When Lu3Sb2Te3 (I4/mmm) is calculated with r2SCAN+rVV10, the bulk elastic modulus is 62 GPa.
When Pt₂RhHf₂MgSb₃ (P3m1) is calculated with DFT-r2SCAN, the bulk elastic modulus is 131 GPa.
When Zn₂CdI₆ (Fdd2) (temperature: 300) is calculated with r2SCAN+rVV10, the lattice thermal conductivity along [001] at 300 K obtained by solving the BTE with r2SCAN force constants is 0.15 W m-1 K-1.
We ran Boltzmann equation in PET-MAD, on a structure that the potential relaxed and DFT didn't, with Ti's mass set to 195 on TiPt₃O₈ (Pmc2₁) (temperature: 300, grain: 50, mass of: Ti, mass: 195.0) and found that its orientationally averaged κ_ph at T = 300 K from the BTE with a machine-learned force field and an artificial mass for one element is 23.85 W m-1 K-1, its largest principal value of the MLIP-BTE lattice thermal conductivity tensor at 300 K after mass substitution on one element is 34.85 W m-1 K-1, its lowest directional κ_L at 300 K from the phonon Boltzmann transport equation using a machine-learning interatomic potential, with one element's mass modified is 13.38 W m-1 K-1, its lattice thermal conductivity anisotropy ratio κ_max/κ_min at 300 K (BTE, machine-learned potential, one element's mass changed) is 2.60, its average κ_L at 300 K without isotope scattering (MLIP, BTE, one element's mass altered) is 24.40 W m-1 K-1 and its mean relative phonon linewidth at 300 K (BTE, machine-learning potential, one element's mass changed) is 0.61 %.
When Hf₂CaO₂N₂ (R3̄m) is calculated with rev-vdW-DF2, the energy relative to the most stable decomposition products is 46 meV/atom.
When PbTa2O6 (R-3m) is calculated with r2SCANh, of the electrons alone, at long wavelengths, the birefringence Δn is 0.118 and the index of refraction (n) is 2.254.
We ran DFT-HSE06 on rocksalt lithium hydride and found that its computed bandgap energy is 3.97 eV.
When chalcopyrite lithium indium telluride (gap: HSE06, wavelength: 248, period: 100, width: 30, height: 150) is calculated with r2SCAN with the gap of HSE06, with independent particles, the film refractive index at 248 nm is 2.58 and the k_film(248 nm) is 1.42.
When Ba4CaCo2N4 (P21/c) is calculated with DFT-r2SCAN (remark: the magnetic order is undecided), the largest local moment is 1.58 Bohr magnetons, the spontaneous magnetization is 0.18 T and the lowest energy among non-FM spin configurations, referenced to FM is 0.0 meV per magnetic atom.
When magnesium bromide (P3̄m1) (temperature: 300) is calculated with r2SCAN+rVV10, the lattice thermal conductivity along the most conductive direction at 300 K (dispersion-corrected r2SCAN) is 6.2 W m-1 K-1, the direction-averaged phonon thermal conductivity of the isotopically pure crystal at 300 K from the Boltzmann transport equation with r2SCAN is 4.49 W m-1 K-1, the proportion of heat-carrying phonon scattering due to four-phonon interactions in an r2SCAN BTE calculation at 300 K is 9.0 %, the mean free path above which phonons carry half of the heat at 300 K (Boltzmann transport, r²SCAN) is 17.2 nm, the r2SCAN-BTE κ_l ∥ a at 300 K is 6.20 W m-1 K-1 and the BTE-calculated b-direction phonon thermal conductivity κ_ph at 300 K in r2SCAN is 6.20 W m-1 K-1.
When Hg3InS4 (I-42m) is calculated with DFT-PBEsol, the mass density is 6.71 g/cm3 and the DOS(E_F) is 0.27 per eV per atom.
When the (10-17) surface of ilmenite NiTiO3 (R-3) is calculated with DFT-r2SCAN, the surface energy per unit area is 1.14 J m⁻².
When NiCr2GeO6 (R3) is calculated with r2SCAN+U, the modulus of rigidity (G) is 119 GPa and the tensile modulus is 305 GPa.
We ran DFT-r2SCAN on a (110) slab of chalcopyrite copper gallium disulfide and found that its surface energy per unit area is 0.54 J m⁻².
We ran Boltzmann equation in r2SCAN+rVV10 on YIn11N12 (P3m1) (remark: without scattering by electrons; metallic, and in good metals electrons carry most of the heat; the lattice part leaves out scattering by electrons, so may be too high) and found that its highest-to-lowest directional ratio of lattice thermal conductivity κ_l at 300 K obtained by solving the BTE with r2SCAN force constants is 1.93, its lattice contribution to the thermal conductivity along the least conducting axis at 300 K, calculated by solving the BTE with the r²SCAN functional is 30.95 W m-1 K-1, its average κ_L at 300 K (BTE, r2SCAN) is 50.14 W m-1 K-1 and its direction-averaged lattice thermal conductivity κ_L for 20 nm grains at 300 K from dispersion-corrected r2SCAN is 9.14 W m-1 K-1.
We ran DFT-HSE06 on HZO (I4̄m2) (temperature: 300, grain: 20) and found that its lattice thermal conductivity along the most conductive direction at 300 K from the Boltzmann transport equation with HSE06 is 19.83 W m-1 K-1, its isotopically pure mean κ_L at 300 K (HSE06, BTE) is 16.08 W m-1 K-1, its HSE06-BTE ratio of four-phonon to total scattering for heat-conducting modes at T = 300 K is 9.0 %, its Λ at κ_cum/κ_L = 0.5 (HSE06 phonon BTE, 300 K) is 44.1 nm, its 300 K lattice thermal conductivity (LTC) along a from the Peierls–Boltzmann equation using HSE06 is 19.83 W m-1 K-1 and its lattice contribution to the thermal conductivity along b at 300 K (Boltzmann transport, HSE06 hybrid functional) is 19.83 W m-1 K-1.
When Cu₃K₂Se₃ (Cmcm) is calculated with r2SCAN+rVV10, the mass density is 3.97 g/cm3, the energy relative to the most stable decomposition products is 109 meV/atom, the crystal binding energy relative to isolated atoms is 3.40 eV atom⁻¹ and the DOS(E_F) is 0.22 per eV per atom.
When HfY₂GeTe₆ (C2/m) is calculated with DFT-r2SCAN, the electronic part of the relative permittivity (ε_el) is 11.79.
When a (101̄8) slab of V₃MnCl₈ (P3̄m1) is calculated with r2SCAN+U+rVV10, the surface energy per unit area is 0.45 J m⁻².
When Zn₂MgCs₂Te₄ (Ibam) is calculated with r2SCAN with the gap of HSE06, with independent particles, the k_film(248 nm) is 1.49 and the film refractive index at 248 nm is 2.95.
In experiments on CuCl2 (C2/m), the volume is 21.92 Å³/atom (diffraction). When cupric chloride (Pbam) is calculated with r2SCAN+rVV10, the average volume per atom is 21.6 Å^3/atom.
Experiment gives CeO2 (Fm-3m) a band gap of 3.2 eV (bulk). We ran DFT-HSE06 on ceria (cerium dioxide) (Fm3̄m) and found that its computed bandgap energy is 3.63 eV.
We ran DFT-PBEsol on Na2Zn17 (R-3m) (wavelength: 633, thickness: 10) and found that its b* is 0.0, its chroma is 0.0, its solar absorptance α_s (flat surface) is 19 %, its T_vis (daylight, 10 nm thick film) is 15 %, its width of the hyperbolic energy window is 0.00 eV and its reflectance difference between polarizations at 633 nm is 5 points.
When SnAu₂CdS₄ (C2/m) is calculated with DFT-r2SCAN, the modulus of rigidity (G) is 14 GPa and the tensile modulus is 39 GPa.